DFT results

vdW-DF-cx gives rhombohedral Ru4Ge3Sn (space group R3) a volume of 15.2 Å³/atom.

When MnNb2O6 (Pbcn) is measured, the volume is 11.73 Å³/atom (diffraction). GGA-PBEsol predicts that tetragonal MnNb2O6 (space group P4_2/mnm) has a volume of 11.5 Å³/atom.

GGA-PBEsol gives monoclinic IrPtGeSi (space group P2_1/m) (-1.5% axial strain in the [010] direction) a density of states within about 0.2 eV of the Fermi level of 0.151 states/eV per atom, an energy relative to the unstrained cell of 2.119 meV/atom and a uniaxial stress, positive in tension of -2.912 GPa.

GGA-PBE gives Ge2SiN4 (space group P21/m) (+1% uniaxial strain along [001]) a lattice constant a of 7.938 Å, a lattice constant b of 3.044 Å, a lattice constant c of 8.055 Å, a density of 4.517 g/cm³, a mean distance to the nearest neighbour of 1.791 Å and a shortest distance from Ge to its first shell of neighbours of 1.843 Å.

GGA-PBEsol predicts that alpha-BeSO4 has a lowest optical phonon at the zone centre (negative if imaginary) of 170.2 cm⁻¹, a mean electronic relative permittivity of 2.416, a long-wavelength refractive index (mean over directions) of 1.554 and a birefringence (extraordinary less ordinary index) of 0.008.

MACE-MPA-0 (machine-learned potential) predicts that MnZnO2 (space group P-6m2) (remark: not the ground state) has a volume of 12.7 Å³/atom.

When HfSiO4 (amorphous) is measured, the band gap is 6.0 eV. HSE06@PBE gives HfSiO4 (space group Cmmm) a computed band gap of 3.71 eV.

GGA-PBE gives hexagonal HfMoN2 (space group P-6m2) (at 12 GPa) (remark: without LO-TO splitting) a top optical phonon of 571 cm-1.

GGA-PBEsol gives cubic FeIn2S4 (space group Fd-3m) (collinear AFM, moments changing sign from one (001) plane to the next) a net moment of 0.00 μB/atom.

r²SCAN predicts that trigonal MgZn5O6 (space group P3m1) has a volume of 11.8 Å³/atom.

PET-OMat-S (machine-learned potential) gives tetragonal Ti3VO8 (space group P-4m2) a volume of 11.7 Å³/atom.

r²SCAN gives an atomically thin sheet of Bi2SeTe2 an electron affinity of 4.42 eV.

GGA-PBEsol gives tetragonal WCrO6 (space group P4/mmm) a density of states within about 0.2 eV of the Fermi level of 0.501 states/eV per atom.

PBE+D3(BJ) predicts that WMoS4 (space group R3m) (+1.2% biaxial strain in the (0001) plane) has a strain normal to the (0001) plane of -0.624 %.

Measurements on FeB4 (Pnnm) find a volume of 7.28 Å³/atom (diffraction). GGA-PBE gives orthorhombic FeB4 (space group Pnnm) a volume of 7.2 Å³/atom.

GGA-PBE gives tetragonal Pb2HfTiO6 (space group P4mm) ((100) biaxial strain, ε = -1.5%) (remark: without LO-TO splitting) a top optical phonon of 762 cm-1.